{"compound": "LiAlI4", "space_group": "I-4", "system": "-1% biaxial strain in the (100) plane", "method": "DFT-r2SCAN", "remark": "without LO-TO splitting", "highest optical phonon frequency at Γ [1/cm]": 337}
{"compound": "ordered Cs0.5Rb0.5MgSb", "space_group": "No. 99", "method": "vdW-DF3-opt1", "cell volume per atom [Å3/atom]": 34}
{"compound": "SrPt2GeAl", "space_group": "No. 119", "method": "rev-vdW-DF2", "DOS within ~0.2 eV of EF [states/eV per atom]": 0.474}
{"compound": "Pt3Ru3W2", "space_group": "No. 187", "method": "PET-OMat-S (machine-learned potential)", "lowest q = 0 optical phonon frequency ν_opt (minus sign if imaginary) [1/cm]": 78.77}
{"compound": "Zn4YSr", "space_group": "No. 71", "method": "HISS", "calculated electronic band gap [eV]": 0.0}
{"compound": "Ni6Ge2Si", "space_group": "No. 174", "method": "DFT-PBEsol", "DOS within ~0.2 eV of EF [states/eV per atom]": 0.372, "shear modulus (VRH average) [GPa]": 70.61, "polycrystalline Young's modulus (Hill) [GPa]": 189.5, "C11 [GPa]": 324.8, "C12 [GPa]": 167.0, "C13 [GPa]": 170.8}
{"compound": "Ca4N2HCl", "space_group": "No. 166", "method": "DFT-HSE06", "C33 [GPa]": 92.09, "C44 [GPa]": 30.76, "Poisson's ratio from the Hill-averaged bulk and shear moduli": 0.218, "polycrystalline longitudinal sound velocity [km s⁻¹]": 6.481, "aggregate shear-wave velocity VS [km s⁻¹]": 3.894, "Debye temperature from elastic wave velocities [K]": 493.4}
{"compound": "palladium selenite (PdSeO3)", "space_group": "No. 11", "system": "biaxially strained by -1.6% in the (001) plane", "expt.": "PdSeO3 (P21/m): optical gap = 2.71 eV (nanostructure, 2 layers, UV-vis absorption)", "method": "DFT-r2SCAN", "calculated electronic band gap [eV]": 1.2}
{"compound": "V5TaN3", "space_group": "No. 8", "method": "DFT-PBEsol", "polycrystalline longitudinal sound velocity [km s⁻¹]": 7.707, "aggregate shear-wave velocity VS [km s⁻¹]": 4.286, "Debye temperature from elastic wave velocities [K]": 645.1}
{"compound": "Au4Hf", "space_group": "No. 87", "system": "+1% strain along the [001] axis, no transverse cell relaxation", "method": "DFT-PBEsol", "lowest q = 0 optical phonon frequency ν_opt (minus sign if imaginary) [1/cm]": 76.38}
{"compound": "AgSnGaF6", "space_group": "P3", "system": "+3% biaxial strain in the (0001) plane, other dimensions held", "method": "DFT-PBEsol", "lowest q = 0 optical phonon frequency ν_opt (minus sign if imaginary) [1/cm]": 66.43, "average high-frequency dielectric constant": 3.120, "isotropically averaged refractive index n(λ → ∞)": 1.766, "ne − no": -0.108}
{"compound": "TaTlCsSI5", "space_group": "No. 44", "method": "rMS-RPBEl", "remark": "doubtful: it relaxed to a cell whose proportions differ from the given one's by over 8%", "formation energy from the elements [eV atom⁻¹]": -0.8}
{"compound": "Ni2La2SiAs", "space_group": "No. 187", "method": "SevenNet-l3i5 (machine-learned potential)", "formation energy from the elements [eV atom⁻¹]": -0.9}
{"compound": "ordered BeCd0.5Zn0.5S2", "space_group": "No. 156", "method": "DFT-PBEsol", "lowest q = 0 optical phonon frequency ν_opt (minus sign if imaginary) [1/cm]": 43.59, "average high-frequency dielectric constant": 5.865, "isotropically averaged refractive index n(λ → ∞)": 2.422, "ne − no": 0.110}
{"compound": "CdPt3", "space_group": "No. 221", "method": "vdW-DF2", "remark": "doubtful", "average band velocity magnitude at EF [10⁵ m/s]": 3.507}
{"compound": "cesium tetrafluoroaluminate (CsAlF4)", "space_group": "No. 123", "system": "at the lattice parameters of RbAlF4", "method": "DFT-HSE06", "calculated lowest direct bandgap [eV]": 10.07}